First-principles data

Within HSEsol, antifluorite Na2S in Fm-3m, No. 225 is found to have a formation energy of -1.18 eV per atom. Experimentally, it has a formation enthalpy of -89.8 kcal/mol (291 K).
Within QSGW, rock-salt CsF (r2SCAN-optimized structure) is found to have a calculated band gap of 11.23 eV. When it is measured, the band gap is 10.0 eV.
skutterudite RhSb3 was studied in r2SCAN0, where its volume equals 24.5 Å³ per atom. As measured, RhSb3 (Im-3) has a volume of 24.59 Å³/atom (diffraction).
thortveitite-type Mn2P2O7 in C2/m, No. 12 was studied in HSEsol, where its volume equals 11.2 Å³ per atom. In the lab, Mn2P2O7 (C2/m) shows a volume of 11.45 Å³/atom (diffraction).